First-principles data

compound & space group & system & theory & remark & result & observed \\
\hline
BaScSnF & P4/nmm & - & SevenNet-0 (machine-learned potential) & doubtful: it relaxed to a cell whose proportions differ from the given one's by over 8% & compression modulus 54 GPa & - \\
copper thiochromite & I4$_1$/amd, no. 141 & +2% (001) biaxial strain & optB88-vdW & - & net magnetization 0.72 μB/atom & unstrained CuCr2S4 (spinel, Fd-3m): saturation moment per atom = 0.654 μB (4 K) \\
CaSb & P6$_3$/mmc, no. 194 & - & LAK & doubtful: the k-mesh, or the interpolation on it, may be too coarse & mean atomic volume 33.9 Å³/atom & - \\
PdAg2Cu3Sn6 & P3m1 & - & r²SCAN & - & formation energy from the elements -0.05 eV atom⁻¹ & - \\
Ti5Al3 & Cmmm & - & EAM (force field) & - & compression modulus 77 GPa & - \\
Ta$_2$Pd & I4/mcm, no. 140 & - & PET-OMat-S (machine-learned potential) & - & mean atomic volume 17.5 Å³/atom & - \\
GeSi$_5$ & R32, no. 155 & - & PET-OMat-S (machine-learned potential) & - & C44 49.91 GPa; Hill-averaged Poisson ratio 0.206; estimated Vickers hardness (empirical correlation) 8.728 GPa; v$_L$ (polycrystal) 7.439 km s⁻¹; transverse elastic wave velocity in the polycrystal 4.525 km s⁻¹; elastic Debye temperature θ$_D$ 540.4 K & - \\
Sb8Se5STe6 & Cm & - & rev-vdW-DF2 & doubtful: the gap is so narrow that the bands may be inverted & hole effective mass m$_h$* harmonically averaged over directions 0.163 m_e & - \\
Pb$_4$HgS$_5$ & R$\bar{3}$m, no. 166 & - & DFT-LDA & doubtful: it includes the strain energy of another functional's geometry & formation energy from the elements -0.62 eV atom⁻¹ & - \\
C$_{10}$H$_4$N$_4$S$_4$ & P2$_1$/c, no. 14 & - & DFT-LDA & doubtful & hole effective mass m$_h$* harmonically averaged over directions 1.348 m_e & - \\
CaCePd2As2 & Pmma & -2.4% uniaxial strain along [001] & GGA-PBEsol & - & largest local spin magnetic moment μ$_{spin}$ 0.265 Bohr magnetons; E(ε) − E(0) 4.469 meV atom⁻¹; uniaxial tensile stress (negative in compression) -2.826 GPa & - \\
C$_2$H$_5$O$_3$Re & P2$_1$/c, no. 14 & at a pressure of 4.5 GPa & B1WC & - & theoretical electronic band gap 4.72 eV & - \\
Ti$_3$Ru$_3$Si$_2$Ge & P$\bar{6}$, no. 174 & - & MACE-MPA-0 (machine-learned potential) & doubtful: it relaxed to a cell whose proportions differ from the given one's by over 8% & softest optical mode frequency at q = 0 (negative if unstable) 96.21 1/cm & - \\
Pb$_5$Se$_6$ & R$\bar{3}$m, no. 166 & - & vdW-DF2 & - & mean density of states in a window of roughly ±0.4 eV centred on E$_F$ 0.708 states/eV per atom & - \\
IrCuHgGa & I$\bar{4}$m2, no. 119 & - & GGA-PBEsol & - & mean atomic volume 15.0 Å³/atom & - \\
Sn$_2$Ge$_2$C$_3$ & R3m, no. 160 & - & PET-OMAD-S (machine-learned potential) & without LO-TO splitting & ω$_{max}$(Γ) 1073 1/cm & - \\
SrMoFeP2 & I-4m2 & - & TPSS & - & mean atomic volume 18.5 Å³/atom & - \\
Cs$_2$KIrO$_6$ & Fm$\bar{3}$m, no. 225 & - & r²SCAN & - & mean atomic volume 18.3 Å³/atom & - \\
FeNi$_5$ & P4/mmm, no. 123 & +1% (001) biaxial strain & EAM (force field) & - & E(ε) − E(0) 1.370 meV atom⁻¹; average in-plane normal stress (+ tensile, − compressive) 1.999 GPa & - \\
β-NiMn & - & - & r²SCAN & - & net magnetization 2.42 μB/atom & - \\
Li$_2$GeCl$_4$ & I4/mmm, no. 139 & - & rev-vdW-DF2 & - & softest optical mode frequency at q = 0 (negative if unstable) -185.1 1/cm & - \\
Ge$_5$Si$_4$C & Imm2, no. 44 & +1% (001) biaxial strain & GGA-PBEsol & - & mean density of states in a window of roughly ±0.2 eV centred on E$_F$ 0.130 states/eV per atom; E(ε) − E(0) 1.805 meV atom⁻¹; average in-plane normal stress (+ tensile, − compressive) 1.537 GPa & - \\
Pd3Co & P63/mmc & - & PBEsol+SOC & - & net magnetization 0.78 μB/atom & Pd3Co (alloy, Fm-3m): saturation moment per atom = 0.85 μB (magnetic induction) \\
LiMgLa$_2$Ir$_2$Si$_4$ & C222, no. 21 & - & HSE & - & theoretical electronic band gap 0.00 eV & - \\